Calculated properties

CaBeAl₂Si in I4mm by a learned potential, harmonic, on a structure that the potential relaxed and DFT didn't -> frequency of the softest zone-centre optic mode with a machine-learning interatomic potential (negative when imaginary) 147 cm-1, ML-potential frequency of the top Gamma-point phonon excluding the LO shift 566 cm-1, MLIP-predicted frequency of the softest cell-doubling mode (negative for an unstable mode) 119 cm-1, most negative phonon frequency (MLIP, 0 if no imaginary modes) 0 cm-1, highest phonon frequency from a machine-learned interatomic potential 566 cm-1, average phonon frequency from a machine-learning interatomic potential 277 cm-1
BaGe₃Se₆ in P1, element: Ba by PET-MAD, harmonic (on a structure that the potential relaxed and DFT didn't) -> frequency of the softest zone-centre optic mode with a machine-learning interatomic potential (negative when imaginary) 35 cm-1, ML-potential frequency of the top Gamma-point phonon excluding the LO shift 309 cm-1, MLIP-predicted frequency of the softest cell-doubling mode (negative for an unstable mode) 11 cm-1, most negative phonon frequency (MLIP, 0 if no imaginary modes) 0 cm-1, highest phonon frequency from a machine-learned interatomic potential 317 cm-1, average phonon frequency from a machine-learning interatomic potential 136 cm-1
Pb₂SnF₆ in P4/nmm by a learned potential, harmonic, on a structure that the potential relaxed and DFT didn't -> frequency of the softest zone-centre optic mode with a machine-learning interatomic potential (negative when imaginary) -52 cm-1, ML-potential frequency of the top Gamma-point phonon excluding the LO shift 445 cm-1, MLIP-predicted frequency of the softest cell-doubling mode (negative for an unstable mode) -76 cm-1, most negative phonon frequency (MLIP, 0 if no imaginary modes) -76 cm-1, highest phonon frequency from a machine-learned interatomic potential 483 cm-1
YNi5H in P3m1, element: H by a learned potential, harmonic, on a structure that the potential relaxed and DFT didn't -> frequency of the softest zone-centre optic mode with a machine-learning interatomic potential (negative when imaginary) 88 cm-1, ML-potential frequency of the top Gamma-point phonon excluding the LO shift 1482 cm-1, MLIP-predicted frequency of the softest cell-doubling mode (negative for an unstable mode) 50 cm-1, most negative phonon frequency (MLIP, 0 if no imaginary modes) 0 cm-1, highest phonon frequency from a machine-learned interatomic potential 1482 cm-1, average phonon frequency from a machine-learning interatomic potential 350 cm-1
ZrMo in Pm3̄m by a learned potential, harmonic, on a structure that the potential relaxed and DFT didn't -> frequency of the softest zone-centre optic mode with a machine-learning interatomic potential (negative when imaginary) 204 cm-1, ML-potential frequency of the top Gamma-point phonon excluding the LO shift 204 cm-1, MLIP-predicted frequency of the softest cell-doubling mode (negative for an unstable mode) 92 cm-1, most negative phonon frequency (MLIP, 0 if no imaginary modes) 0 cm-1, highest phonon frequency from a machine-learned interatomic potential 211 cm-1, average phonon frequency from a machine-learning interatomic potential 136 cm-1
Cs₃GeI₃Br₂ in Amm2 by a learned potential, harmonic, on a structure that the potential relaxed and DFT didn't -> frequency of the softest zone-centre optic mode with a machine-learning interatomic potential (negative when imaginary) 12 cm-1, ML-potential frequency of the top Gamma-point phonon excluding the LO shift 135 cm-1, MLIP-predicted frequency of the softest cell-doubling mode (negative for an unstable mode) 7 cm-1, most negative phonon frequency (MLIP, 0 if no imaginary modes) 0 cm-1, highest phonon frequency from a machine-learned interatomic potential 212 cm-1, average phonon frequency from a machine-learning interatomic potential 67 cm-1
LaIrBeH₂ in P6₃/mmc, element: H by PET-MAD, harmonic (on a structure that the potential relaxed and DFT didn't) -> frequency of the softest zone-centre optic mode with a machine-learning interatomic potential (negative when imaginary) 72 cm-1, ML-potential frequency of the top Gamma-point phonon excluding the LO shift 1900 cm-1, MLIP-predicted frequency of the softest cell-doubling mode (negative for an unstable mode) 37 cm-1, most negative phonon frequency (MLIP, 0 if no imaginary modes) 0 cm-1, highest phonon frequency from a machine-learned interatomic potential 1901 cm-1, average phonon frequency from a machine-learning interatomic potential 584 cm-1
rock-salt CdTe in Fm-3m, element: Te by PET-MAD, harmonic (on a structure that the potential relaxed and DFT didn't) -> frequency of the softest zone-centre optic mode with a machine-learning interatomic potential (negative when imaginary) 65 cm-1, ML-potential frequency of the top Gamma-point phonon excluding the LO shift 65 cm-1, MLIP-predicted frequency of the softest cell-doubling mode (negative for an unstable mode) 27 cm-1, most negative phonon frequency (MLIP, 0 if no imaginary modes) 0 cm-1, highest phonon frequency from a machine-learned interatomic potential 125 cm-1, average phonon frequency from a machine-learning interatomic potential 75 cm-1; vs measured: CdTe (F-43m): highest zone-centre phonon 141 cm⁻¹ (Raman scattering)